r²SCAN predicts that Ta4Bi (P4/nmm) has a magnetic moment per atom of 0.0 Bohr magnetons per atom.
r²SCAN predicts that Ni3RuPt2 (C2/m) has a magnetic moment per atom of 0.7 Bohr magnetons per atom.
r²SCAN gives Sc2ZrO (Cmmm) a magnetic moment per atom of 0.0 Bohr magnetons per atom.
r2SCAN+rVV10 gives NaLiBi2Se4 (R-3m) a magnetic moment per atom of 0.0 Bohr magnetons per atom.
r2SCAN+rVV10 predicts that V9Te8 (P1) has a magnetic moment per atom of 0.0 Bohr magnetons per atom.
r2SCAN+U gives scheelite-type YVO4 a magnetic moment per atom of 0.0 Bohr magnetons per atom.
r2SCAN+rVV10 gives Nb3SeS4 (P-6m2) (remark: the magnetic order is undecided) a magnetic moment per atom of 0.0 Bohr magnetons per atom.
r2SCAN+rVV10 predicts that WSiO5 (I4/m) has a magnetic moment per atom of 0.0 Bohr magnetons per atom.
r²SCAN predicts that LiSbO3 (C2/m) has a magnetic moment per atom of 0.0 Bohr magnetons per atom.
r²SCAN predicts that yavapaiite-type BaTi(PO4)2 has a magnetic moment per atom of 0.0 Bohr magnetons per atom.
r²SCAN gives ZnTi28N35 (I4/m) a magnetic moment per atom of 0.0 Bohr magnetons per atom.
r²SCAN gives VNi20Al2B6 (Fm-3m) a magnetic moment per atom of 0.0 Bohr magnetons per atom.
r2SCANh predicts that Rb4La4Ta7ReO28 (P1) has a magnetic moment per atom of 0.0 Bohr magnetons per atom.
r2SCAN+rVV10 gives Ca16Bi12Sc15NbS20 (R3m) (remark: the magnetic order is undecided) a magnetic moment per atom of 0.0 Bohr magnetons per atom.
HSE06 predicts that Gd2Ge2O7 (C2/m) has a magnetic moment per atom of 0.0 Bohr magnetons per atom.
rev-vdW-DF2 predicts that Bi4GeTe4 (P-3m1) has a magnetic moment per atom of 0.0 Bohr magnetons per atom.
r²SCAN gives Pd3Cu (Cmmm) a magnetic moment per atom of 0.0 Bohr magnetons per atom.
r²SCAN gives BeGa4P4Se (Pmn21) a magnetic moment per atom of 0.0 Bohr magnetons per atom.
r²SCAN predicts that WCo3Ge4 (R3) (remark: the magnetic order is undecided) has a magnetic moment per atom of 0.4 Bohr magnetons per atom.
r²SCAN gives Sc23MoSe24S24 (P1) (remark: the magnetic order is undecided) a magnetic moment per atom of 0.0 Bohr magnetons per atom.
Experiment gives Rh2MnGe (Fm-3m) a saturation moment per atom of 1.155 μB (saturation magnetisation). r²SCAN gives Heusler Rh2MnGe (Fm-3m) a magnetic moment per atom of 1.3 Bohr magnetons per atom.
r2SCAN+rVV10 gives AgInSnSe2S2 (Imma) a magnetic moment per atom of 0.0 Bohr magnetons per atom.
r2SCAN+rVV10 predicts that SrY2Te4 (Pnma) has a magnetic moment per atom of 0.0 Bohr magnetons per atom.
r2SCAN+U gives Cs3FeMo2(SO4)6 (P-3) (remark: the magnetic order is undecided) a magnetic moment per atom of 0.0 Bohr magnetons per atom.